Computed values

Task: estimate the DFT-PBEsol result for rhombohedral AlB₃N₂As₂ in R3m, no. 160.
Answer: near-Fermi-level density of states (DOS, window half-width ≈ 0.2 eV) 0.041 states/eV per atom

Q: What does DFT-PBE give for orthorhombic cobalt monoboride in Cmcm, no. 63 (-1.2% axial strain in the [100] direction)?
A: The electronic DOS g(EF) is 0.339 states/eV per atom, the mean Fermi velocity ⟨vF⟩ is 3.241 10⁵ m/s, the elastic strain energy is 0.945 meV atom⁻¹ and the axial stress under uniaxial loading (tensile positive) is -3.099 GPa.

Task: estimate the DFT-PBE result for Cu3Sn in Pmmn (+0.8% biaxial strain in the (001) plane).
Answer: longest Cu–neighbour distance in the first coordination sphere 2.975 angstrom and relative change in the (001) interplanar spacing -1.247 %

Task: estimate the DFT (r2SCAN) result for rhombohedral ordered K₀.₅Li₀.₅TaO₃ in R32, no. 155.
Answer: electron effective mass m* 0.51 m₀

Task: estimate the PET-OMat-S (machine-learned potential) result for Si2CGe in P3m1.
Answer: cell volume per atom 15.2 Å3/atom

Task: estimate the PET-MAD-S 1.6 (machine-learned potential) result for BaLaLi10 in Pmmm (remark: doubtful: it relaxed to a cell whose proportions differ from the given one's by over 8%).
Answer: lowest Γ-point phonon frequency excluding acoustic modes (imaginary reported as negative) -30.92 cm-1

Task: estimate the DFT (LDA) result for monoclinic ordered Sn₀.₅GeSi₁.₅N₄ in C2/m, no. 12.
Answer: cell volume per atom 9.6 Å3/atom

Task: estimate the DFT-PBE result for trigonal HfTa₃C₂N₂ in P3m1, no. 156.
Answer: near-Fermi-level density of states (DOS, window half-width ≈ 0.2 eV) 0.443 states/eV per atom

Q: What does GFN1-xTB (tight binding) give for trigonal ordered GaP₀.₅As₀.₅ in P3m1, no. 156?
A: The isotropic shear modulus μ (Hill approximation) is 33.45 GPa, the E_VRH is 85.31 GPa, the c11 is 111.5 GPa, the c12 is 46.41 GPa, the c13 is 29.97 GPa and the c33 is 133.0 GPa.

Task: estimate the EDIP (force field) result for trigonal silicon carbide in P3m1, no. 156 (+1% axial strain in the [0001] direction).
Answer: elastic strain energy 1.303 meV atom⁻¹ and axial stress under uniaxial loading (tensile positive) 4.047 GPa

Q: What does SevenNet-0 (machine-learned potential) give for trigonal CaV₂As₂ in P-3m1, no. 164 (-0.75% biaxial strain parallel to (0001))?
A: The cell volume per atom is 19.3 Å3/atom.

Task: estimate the DFT (LDA) result for orthorhombic ordered Zr₀.₅Ti₀.₅Ge in Amm2, no. 38.
Answer: ρ 7.093 g/cc, average nearest-neighbour interatomic distance 2.620 angstrom, a-axis length 7.434 angstrom, cell parameter along the b axis 3.778 angstrom, cell length c 4.740 angstrom and mean bond length between the Zr site and its 12 nearest neighbours 2.946 angstrom

Q: What does PET-MAD-S 1.6 (machine-learned potential) give for HfSiO in P4/nmm?
A: The cell volume per atom is 12.9 Å3/atom.

Task: estimate the MACE-MPA-0 (machine-learned potential) result for monoclinic CoPd₂Ni₃ in C2, no. 5 (-3% axial strain in the [001] direction) (remark: doubtful).
Answer: cell volume per atom 12.7 Å3/atom

Q: What does DFT-PBE give for trigonal WNb₂C₃ in P-3m1, no. 164 (-2% biaxial strain parallel to (0001))?
A: The cell volume per atom is 10.7 Å3/atom.

Task: estimate the DFT (r2SCAN) result for MnS2 in Pa-3 (remark: doubtful: it includes the strain energy of another functional's geometry).
Answer: ΔEf -0.53 eV/atom
In experiments on MnS2 (hauserite, Pa-3), the formation enthalpy is -223.8 kJ/mol (298.15 K).

Q: What does DFT-PBEsol give for tetragonal NbRu₂Mo in P4mm, no. 99?
A: The near-Fermi-level density of states (DOS, window half-width ≈ 0.2 eV) is 1.135 states/eV per atom, the mean Fermi velocity ⟨vF⟩ is 2.847 10⁵ m/s, the intraband plasma frequency ωp (isotropic average) is 4.960 eV, the free-carrier plasma energy in the ab plane is 5.668 eV, the Drude plasma frequency for light polarized along c is 3.094 eV and the ρ0λ averaged over transport directions is 7.949 10⁻¹⁶ Ω m².

Task: estimate the LDA (VWN) result for rhombohedral TiCrC₂ in R-3m, no. 166 (+1.5% biaxial strain parallel to (11-20)).
Answer: near-Fermi-level density of states (DOS, window half-width ≈ 0.2 eV) 0.480 states/eV per atom and mean Fermi velocity ⟨vF⟩ 2.841 10⁵ m/s

Q: What does DFT-PBEsol give for orthorhombic Pb₂SnCrS₆ in Amm2, no. 38?
A: The cell volume per atom is 25.4 Å3/atom.

Task: estimate the DFT-PBE result for Sr2TiSnO6 in P4/mmm (remark: doubtful: it includes the strain energy of another functional's geometry).
Answer: ΔEf -2.63 eV/atom

Task: estimate the DFT-PBEsol result for BeZnS2 in R3m (+1% biaxial strain in the (0001) plane).
Answer: a-axis length 3.642 angstrom, cell length c 17.66 angstrom, ρ 3.401 g/cc, average nearest-neighbour interatomic distance 2.157 angstrom, smallest first-neighbour distance of zinc 2.278 angstrom and longest Zn–neighbour distance in the first coordination sphere 2.307 angstrom

Task: estimate the DFT (LDA) result for rhombohedral Ru₃Zr₂N₅ in R-3m, no. 166.
Answer: cell volume per atom 10.0 Å3/atom

Task: estimate the r2SCANh result for InSc2BN4 in Cm.
Answer: calculated VBM–CBM gap 1.83 eV

Task: estimate the DFT-PBEsol result for tetragonal BTO (lattice parameters set to PbTiO₃ values).
Answer: static dielectric constant ε0 61.0
Experimentally, unstrained BaTiO3 (P4mm) has a static permittivity of 1700 (poled ceramic).

Task: estimate the SevenNet-l3i5 (machine-learned potential) result for tetragonal Mg₅Zn₂O₇ in I4/mmm, no. 139.
Answer: bulk modulus B0 151 GPa

Task: estimate the DFT (LDA) result for orthorhombic AuPtCd₂Pb₂ in F222, no. 22 (remark: doubtful).
Answer: near-Fermi-level density of states (DOS, window half-width ≈ 0.2 eV) 0.500 states/eV per atom

Q: What does DFT-PBEsol give for orthorhombic ZrTi₂VSi₄ in Pmmm, no. 47?
A: The a-axis length is 3.587 angstrom, the cell parameter along the b axis is 4.301 angstrom, the cell length c is 7.586 angstrom, the ρ is 4.970 g/cc, the average nearest-neighbour interatomic distance is 2.574 angstrom and the smallest first-neighbour distance of titanium is 2.530 angstrom.

Task: estimate the PBE+rVV10L result for cubic perovskite PTO (starting from the Pm-3m structure).
Answer: ΔEf -2.40 eV/atom
When PbTiO3 (P4mm) is measured, the formation enthalpy is -1191 kJ/mol (single crystal, 298 K, Knudsen effusion mass spectrometry with DSC heat capacities).

Q: What does AM05+U give for FeVO4 in Cmcm (+1.5% shear strain between [001] and [010]) (remark: not the ground state)?
A: The total magnetic moment per atom is 0.83 μB per atom.

Task: estimate the PBE+rVV10L result for monoclinic ordered Hg₂Sn₀.₅Ge₀.₅Se₄ in C2, no. 5 (+3.6% axial strain in the [010] direction).
Answer: calculated lowest direct bandgap 0.285 eV

Q: What does PET-OMat-S (machine-learned potential) give for monoclinic Ga₄Al₄N₇As in Pm, no. 6 (-1.6% axial strain in the [100] direction)?
A: The elastic strain energy is 2.432 meV atom⁻¹ and the axial stress under uniaxial loading (tensile positive) is -3.920 GPa.

Task: estimate the DFT-PBEsol result for CuAu-I ordered In₀.₅Ga₀.₅As in P-4m2, no. 115.
Answer: ρ 5.468 g/cc, average nearest-neighbour interatomic distance 2.513 angstrom, a-axis length 4.146 angstrom, cell length c 5.909 angstrom and mean bond length between the As site and its 4 nearest neighbours 2.547 angstrom